Q: What does an estimate of Ce³⁺'s light (r²SCAN+U ΔSCF and a learned potential's force constants, scaled to measurement) give for LuCuO2 (space group R-3m)?
A: The estimated Ce³⁺ 5d→4f emission energy is 2.16 eV.

Task: estimate the a search for surface states (r²SCAN) result for Zn2P2O7 (space group C2/c).
Answer: calculated combined extension of occupied and unoccupied surface states into the gap 0.00 eV, calculated energy by which filled surface states extend into the bandgap 0.00 eV and calculated extent of unoccupied surface states into the band gap 0.00 eV

Q: What does r²SCAN+rVV10 give for the (11-20) surface of KCuSc2S4 (space group R3m)?
A: The surface formation energy is 0.79 J m-2.

Task: estimate the r2SCAN result for TiHg3 (space group Cmcm).
Answer: cell volume per atom 21.6 Å3/atom

Q: What does r²SCAN+rVV10 give for Ge3I4Br2 (space group Fdd2)?
A: The mass per unit volume is 4.70 g/cm3 and the E_coh is 2.67 eV per atom.

Task: estimate the r2SCAN result for NaMgAlH6 (space group P-31c).
Answer: mass per unit volume 1.36 g/cm3, energy above the convex hull of competing phases 0 meV per atom and E_coh 2.49 eV per atom

Task: estimate the r2SCAN result for K3Sr2Ca2Bi3F20 (space group Cmm2).
Answer: cell volume per atom 16.0 Å3/atom

Q: What does HSE06 give for Na2MgTi(PO4)2(SO4) (space group Cc)?
A: The calculated bandgap is 3.84 eV.

Task: estimate the RPBE result for YNiRh2B (space group P4/mmm) (remark: −0.35 eV on another face).
Answer: RPBE-calculated nitrogen adsorption energy ΔE_N* -0.95 eV

Q: What does r2SCAN give for Ni3Ge2 (space group Pnma)?
A: The compression modulus is 173 GPa.

Q: What does r2SCAN give for Ba16Sr7PtU8O48 (space group I4/m)?
A: The E_form is -3.24 eV per atom.

Q: What does HSE06 give for Ba2AcSF5 (space group P4/nmm)?
A: The calculated minimum direct band gap is 3.33 eV.

Task: estimate the r2SCAN result for Nb7VO20 (space group Immm).
Answer: mass per unit volume 4.34 g/cm3, energy above the convex hull of competing phases 19 meV per atom and E_coh 6.63 eV per atom

Task: estimate the r2SCAN result for K2Ca9Ni6Ru18P24 (space group Cmm2).
Answer: mass per unit volume 5.56 g/cm3, energy above the convex hull of competing phases 24 meV per atom, E_coh 5.03 eV per atom and density of states at the Fermi energy 0.42 per eV per atom

Q: What does r2SCAN give for the (112) surface of FeCoB8 (space group P-4m2)?
A: The surface formation energy is 0.93 J m-2.

Task: estimate the r2SCAN result for LiCuSnS3 (space group Cc).
Answer: E_form -0.73 eV per atom